{"compound": "ScFe", "space_group": "Pm-3m", "method": "the learned potential PET-OMATPES (at r2SCAN's structures)", "MLIP formation energy [eV atom⁻¹]": 0.110, "machine-learned force field energy relative to decomposition products of other compositions [meV atom⁻¹]": 237, "MLIP pressure at the DFT cell [GPa]": -0.2}
{"compound": "MnP-type iridium monosilicide", "experimental value": "formation enthalpy -128.8 kJ/mol, or -0.6675 eV/atom (powder, high-temperature direct synthesis calorimetry)", "method": "the learned potential PET-MAD (at r2SCAN's structures)", "MLIP formation energy [eV atom⁻¹]": -0.731, "machine-learned force field energy relative to decomposition products of other compositions [meV atom⁻¹]": -44, "MLIP pressure at the DFT cell [GPa]": 0.1}